[PBE] Tc3Co3BP2 (space group P-62m): net spin moment = 0.00 μ_B/atom
[r2SCAN] Sc2CAs (space group P6_3/mmc, hexagonal): formation energy from the elements = -0.98 eV per atom
[r2SCAN] YbCuAs (space group P-62m): cell volume per atom = 18.3 Å³/atom
[r2SCAN+rVV10] Ba2CrMn3P4 (space group P4_2/mcm, tetragonal): cell volume per atom = 20.7 Å³/atom
[PBE] Ti3Nb4Co6 (space group R-3m): cell volume per atom = 13.9 Å³/atom
[r2SCAN+rVV10] rhodium diantimonide (space group P2_1/c, monoclinic), no spin: calculated density = 8.75 g/cm^3, atomization energy per atom = 4.32 eV per atom; vs experiment: RhSb2 (arsenopyrite, P21/c): density 8.89 g/cm³ (298 K)
[rev-vdW-DF2] arsenic tritelluride (space group Cm, monoclinic): formation energy from the elements = 0.05 eV per atom; vs experiment: As2Te3 (monoclinic, C2/m): formation enthalpy -37.7 kJ/mol (298.15 K)
[PBE] chromium tantalate (space group I4_1md, tetragonal): G-modulus = 104.8 GPa, modulus of elasticity in tension = 270 GPa; vs experiment: CrTaO4 (alloy, P42/mnm): shear modulus 107 GPa, Young's modulus 268 GPa
[r2SCAN] SrAlGeH (space group P3m1): theoretical minimum direct energy gap = 1.58 eV
[HSE06] Mg2ScCr3O8 (space group C2, monoclinic): theoretical minimum direct energy gap = 4.87 eV
[r2SCAN] Y4Ir3 (space group I-43d, cubic): cell volume per atom = 22.4 Å³/atom
[PBE] SiB3N4 (space group P-3m1, trigonal): cell volume per atom = 12.0 Å³/atom
[r2SCAN] LiBe2(BO3)F2 (space group P2_1, monoclinic): cell volume per atom = 10.4 Å³/atom
[r2SCAN] LuAuSi (space group P-6m2, hexagonal): calculated density = 11.39 g/cm^3, decomposition energy ΔE_d (compound minus competing phases) = 19 meV atom⁻¹, atomization energy per atom = 4.94 eV per atom, total DOS at the Fermi energy = 0.51 per eV per atom
[r2SCAN] bismuth niobate (space group Pnc2, orthorhombic): formation energy from the elements = -2.27 eV per atom
[r2SCAN] O3-potassium chromite: calculated density = 4.28 g/cm^3, decomposition energy ΔE_d (compound minus competing phases) = -52 meV atom⁻¹, atomization energy per atom = 4.65 eV per atom